Calculated properties

* BiSb7Te12 [C2/m]: r²SCAN+D4 bulk modulus B0 28 GPa
* Sr3Zn3Al2 [Cmcm]: r2SCAN meta-GGA bulk modulus B0 36 GPa
* Mg3WO6 [R3]: r2SCAN meta-GGA bulk modulus B0 157 GPa
* MnTi7F24 [P-1]: r²SCAN+U bulk modulus B0 15 GPa
* LiNiIn4 [I4/mcm]: r²SCAN+rVV10 bulk modulus B0 61 GPa
* Sr6SnO8 [Fm-3m]: r2SCAN meta-GGA bulk modulus B0 92 GPa
* Zr6C3O2 [C2/m]: DFT (PBEsol) bulk modulus B0 198 GPa
* Sc2Si2O7 [P2_1/m]: r²SCAN+rVV10 bulk modulus B0 132 GPa
* CrCu63 [Fm-3m]: r2SCAN meta-GGA bulk modulus B0 161 GPa
* Gd2SBr2 [R-3m]: r²SCAN+rVV10 bulk modulus B0 33 GPa
* Cu2AlSe3 [Imm2]: r²SCAN+rVV10 bulk modulus B0 75 GPa
* calcite-type InBO3 [R-3c]: r²SCAN+rVV10 bulk modulus B0 179 GPa [experiment: bulk modulus = 158 GPa (synchrotron powder XRD in a diamond anvil cell at room temperature)]